At the HSE06 level, RbLiMg3O4 [Cm] (on the lattice of RbLiCd3O4) shows a calculated electronic band gap of 4.09 eV.

According to DD-RSH-CAM, POFCl2 [P21/c] has a calculated lowest direct bandgap of 10.10 eV.

According to PET-MAD-S 1.6 (machine-learned potential), SnGe7Si4 [P3m1] has a heat of formation of 0.07 eV atom⁻¹.

At the OFR2 level, Ba2Mg3Ge [R-3m] shows a heat of formation of -0.23 eV atom⁻¹.

At the PBEsol level, Rb2Ag2SeTe [P-6m2] shows a heat of formation of -0.62 eV atom⁻¹.

According to PET-MAD-S 1.6 (machine-learned potential), Hg3In3As2PSe3 [Cm] (+4.5% biaxial strain in the (010) plane) has a strain energy per atom of 34.09 meV atom⁻¹ and a mean biaxial stress (tension positive) of 4.118 GPa.

According to LDA, Al3P2As [I-4m2] (+1.5% biaxial strain in the (001) plane) has a cell volume per atom of 21.2 Å^3/atom.

According to PBEsol, palmierite-type Ba3Nb2O8 [R-3m] (-2.4% biaxial strain in the (0001) plane) has a strain energy per atom of 6.115 meV atom⁻¹ and a mean biaxial stress (tension positive) of -2.487 GPa.

At the rev-vdW-DF2 level, BaTeF6 [C2/m] shows a cell volume per atom of 26.6 Å^3/atom. When BaTeF6 (Fdd2) is measured, the volume is 16.11 Å³/atom (diffraction).

At the r2SCAN level, V2TiSiC4 [P3m1] (+2.25% uniaxial strain along [0001]) shows a cell volume per atom of 11.6 Å^3/atom.

At the OFR2 level, Nb3Au2 [I4/mmm] (+3% uniaxial strain along [100], other dimensions held) shows a density of electronic states g(E) within roughly 0.2 eV on either side of the Fermi level of 0.684 states/eV per atom, a strain energy per atom of 11.55 meV atom⁻¹ and a σ (uniaxial, tension positive) of 7.054 GPa.

At the HSE06 level, barium zincate (BaZnO2) [P3121] (-2% uniaxial strain along [1-100]) shows an average lateral strain of 0.692 %.